Q: What does PBEsol give for a (010)-oriented surface of monoclinic Cs2AuCdO (P21/m) (thickness t = 4.9 Å)?
A: The calculated lowest direct band-gap energy E_dir is 1.227 eV.

Task: estimate the HSE06 result for a Fe_Co center (next to 4 Ge and 4 Si) in monoclinic Co2Ni2Ge3Si5 (Cm) (x_Fe = 16.7%).
Answer: D(E) averaged from about 0.4 eV below to about 0.4 eV above EF 0.192 states/eV per atom

Task: estimate the PBEsol result for a Sn_Nb center in rhombohedral Zr2Ti2NbN5 (R-3m) (1 in every 4 substituted).
Answer: D(E) averaged from about 0.4 eV below to about 0.4 eV above EF 0.395 states/eV per atom

Task: estimate the PET-OMAD-S (machine-learned potential) result for orthorhombic MoRuAl4 (Cmmm).
Answer: polycrystalline shear modulus in the Voigt-Reuss-Hill approximation 57.29 GPa, Young's modulus (Voigt–Reuss–Hill average) 152.4 GPa, ν_VRH 0.330, longitudinal wave speed cL in a polycrystal 6.194 km/s, transverse sound velocity vt of the polycrystalline aggregate 3.121 km/s and Debye temperature from elastic wave velocities 428.7 K

Task: estimate the r²SCAN result for an In_Ga center in monoclinic BaMnGa2Ge (P2/m) (1 in every 12 substituted).
Answer: substitution energy E_sub 0.4 eV

Q: What does HSE06 give for the (100) surface of Ir4Ni5 (I4/mmm) (7.8 Å film) (remark: doubtful)?
A: The workfunction is 4.3 eV.

Task: estimate the WC result for a neutral O_i center in triclinic TiAgF6 (P-1) (relative to the pure elements, supercell of 32 atoms) (remark: doubtful: it includes the strain energy of another functional's geometry).
Answer: defect formation energy 1.9 eV

Task: estimate the PBEsol result for a (010)-oriented surface of orthorhombic AgCoF4 (Cmmm) (thickness t = 7.2 Å) (remark: not the ground state).
Answer: magnetic moment 0.6 Bohr magnetons per atom

Q: What does rVV10 give for a sheet of tetragonal VSiTe (P4/nmm) (layer number N = 1)?
A: The cleavage energy Ecl is 0.5 J m⁻².

Task: estimate the r²SCAN result for a (100)-oriented surface of tetragonal Fe2B (I4/mcm) (thickness t = 10.0 Å) (remark: doubtful).
Answer: surface energy σ 3.4 J m⁻²

Task: estimate the MS0 result for ScPd2Sn (P63/mmc).
Answer: D(E) averaged from about 0.2 eV below to about 0.2 eV above EF 0.454 states/eV per atom

Q: What does HSE06 give for a (100)-oriented surface of orthorhombic LaSe2 (Immm) (thickness t = 4.3 Å)?
A: The VBM depth below vacuum is 5.6 eV.

Q: What does HSE06 give for the (100) surface of K3OBr (P4/mbm) (7.3 Å film)?
A: The mean nearest-neighbour (NN) spacing is 2.635 Å, the separation of the film's two opposite outermost atomic planes is 6.143 Å and the shortest interatomic distance is 2.380 Å.

Q: What does r2SCAN+rVV10 give for tetragonal Tl2MnSnTe4 (I-42m) (remark: not the ground state)?
A: The maximum local spin moment is 4.532 Bohr magnetons.

Q: What does BEEF-vdW give for a (10-10)-oriented surface of trigonal LiYCu2P2 (P-3m1) (thickness t = 10.2 Å)?
A: The workfunction is 4.7 eV.

Task: estimate the vdW-DF2 result for Cd substituting for Si in stishovite (SiO2) (P42/mnm) (1 in 16).
Answer: substitution energy E_sub 9.5 eV

Task: estimate the r²SCAN result for BaCuSeF (P4/nmm).
Answer: a 4.221 Å and c 9.172 Å
When BaCuSeF (P4/nmm) is measured, a = 4.239, c = 9.122 Å.

Q: What does HSE06 give for a Bi_Si center in tetragonal La2InSi2 (P4/mbm) (1 in every 12 substituted)?
A: The D(E) averaged from about 0.4 eV below to about 0.4 eV above EF is 0.367 states/eV per atom.

Q: What does HSE06 give for a (110)-oriented surface of tetragonal PtNi2CuAl4 (P4mm) (thickness t = 10.3 Å)?
A: The D(E) averaged from about 0.2 eV below to about 0.2 eV above EF is 0.279 states/eV per atom.

Q: What does LDA give for a neutral Vac_Al center (next to 3 As and 1 P) in monoclinic Ga3Al3P4As2 (Cm) (relative to the pure elements, supercell of 36 atoms) (remark: doubtful: it includes the strain energy of another functional's geometry)?
A: The defect formation energy is 4.2 eV.

Q: What does r2SCAN+SOC give for trigonal TiMoSiC3 (P3m1)?
A: The D(E) averaged from about 0.4 eV below to about 0.4 eV above EF is 0.230 states/eV per atom.

Q: What does LDA give for a (110) film of Nb4W3Mo4 (film thickness ~9 Å, plane indexed on the ordered lattice)?
A: The workfunction is 4.1 eV.

Task: estimate the r2SCAN+SOC result for a B_C center (site 2 of 7) in monoclinic TiHf5NbC7 (Cm) (1 in every 21 substituted).
Answer: D(E) averaged from about 0.4 eV below to about 0.4 eV above EF 0.175 states/eV per atom

Task: estimate the LDA result for a (110)-oriented surface of orthorhombic AgHS (Ama2) (thickness t = 8.6 Å).
Answer: VBM depth below vacuum 5.5 eV